First-principles data

According to DFT (PBEsol), Na2GeBr2Cl2 [No. 65] (+2% uniaxial strain along [010]) has a calculated band gap of 2.72 eV.
At the HISS+SOC level, InSiTe3 [No. 162] shows a calculated band gap of 0.97 eV.
According to evGW0@r2SCAN, HfSn3S6Se2 [R-3m] has a calculated band gap of 1.48 eV.
At the TPSS level, Pd2In [Fd-3m] (on the lattice of Ni2In) shows a calculated band gap of 0.00 eV.
At the DFT-LDA level, In2AlP2As [No. 164] (on the lattice of In2AlP2Sb) shows a calculated band gap of 0.00 eV.
According to DFT-LDA, VFeCoGa [No. 216] has a calculated band gap of 0.00 eV.
According to HSE06 hybrid DFT, Ca2Zn2SiAs [No. 187] has a calculated band gap of 0.00 eV.
According to PBEsol+DMFT, VP2 [P6/mmm] has a calculated band gap of 0.00 eV.
In experiments on unstrained Cu2GeS3 (Cc), the band gap is 1.59 eV (exciton photoluminescence). At the HSE06 hybrid DFT level, monoclinic copper germanium sulfide [No. 9] (+1% biaxial strain in the (010) plane) shows a calculated band gap of 1.29 eV.
According to mBEEF, YLuSi2O7 [No. 5] has a calculated band gap of 5.77 eV.
At the HSEsol level, PbSn2ZnS4 [No. 8] (-3% biaxial strain in the (100) plane) shows a calculated band gap of 0.98 eV.
According to HISS, Na2MoO2Se2 [C2/c] (remark: doubtful: it relaxed to a cell whose proportions differ from the given one's by over 8%) has a calculated band gap of 2.64 eV.
According to r2SCAN+SOC, Ca2AuAg [No. 225] has a calculated band gap of 0.00 eV.
At the PBEsol+SOC level, ScCoFeGe2 [F222] shows a calculated band gap of 0.00 eV.
At the DD-RSH-CAM level, monoclinic NO2 [P21/c] (at 4 GPa) shows a calculated band gap of 6.52 eV.
At the HSE06 hybrid DFT level, Ir4Ni [R-3m] (-3% biaxial strain in the (0001) plane) shows a calculated band gap of 0.00 eV.
At the DFT-LDA level, Ti2SSe3 [Pm] (+1.5% uniaxial strain along [100]) shows a calculated band gap of 0.00 eV.
At the HISS+SOC level, TaVB4 [P6/mmm] (1 + 1 superlattice) shows a calculated band gap of 0.00 eV.
According to HSE06 hybrid DFT, La3Tl3S3TeSe2 [Cm] (+5.4% shear strain between [100] and [010]) has a calculated band gap of 2.39 eV.
According to HSE06 hybrid DFT, CdPt3O6 [No. 65] has a calculated band gap of 1.14 eV.
At the HSE06 hybrid DFT level, Pb2SnSeS2 [No. 15] shows a calculated band gap of 0.40 eV.
At the HSE06 hybrid DFT level, AuBiS2 [No. 166] (+1.5% biaxial strain in the (0001) plane, other dimensions held) shows a calculated band gap of 1.21 eV.
According to WC, MgSn3Se4 [No. 65] has a calculated band gap of 0.00 eV.
At the GW (G₀W₀@r2SCAN) level, LaAuO2 [No. 166] shows a calculated band gap of 3.60 eV.